Simulation summary

AuGaNi<sub>2</sub> (space group P4/mmm), (001) plane strained biaxially by +2.4% | WC | volume: 13.2 Å³ per atom
As<sub>2</sub>CZn (space group R-3m) | PBEsol+D3(BJ) | volume: 19.7 Å³ per atom
As<sub>4</sub>BC<sub>4</sub>Li (space group P-43m) | PET-OMat-S (machine-learned potential) (remark: without LO-TO splitting) | highest zone-center phonon frequency: 1272 cm⁻¹
PdPt<sub>6</sub>Ti (space group P4/mmm) | HISS | lowest optical phonon at the zone centre (negative if imaginary): 89.89 cm⁻¹
Hf3VC4 (space group Pm-3m) | HSE06 | volume: 11.6 Å³ per atom
HfV3Pt4 (space group I4mm) | r2SCAN (remark: doubtful: the cell and its end members may not have kept one structure) | energy of mixing from HfPt and VPt in the P4/nmm structure: 42.38 meV/atom
NNb<sub>3</sub>Pt (space group Pmmm) | PBEsol | density of states within about 0.2 eV of the Fermi level: 0.763 states/eV per atom | shear modulus (Hill average): 80.49 GPa | Young's modulus (Hill average): 215.4 GPa | Poisson's ratio (Hill average): 0.338 | longitudinal speed of sound in a polycrystal: 5.425 km/s | transverse speed of sound in a polycrystal: 2.684 km/s
lithium peroxide (space group P-6m2), shear strain of +4.5% between the [0001] and [11-20] directions | r2SCAN | calculated smallest direct gap: 2.822 eV [expt.: unstrained LiO (P63/mmc): optical gap 3.0 eV (powder, 295 K, UV/Vis diffuse reflectance)]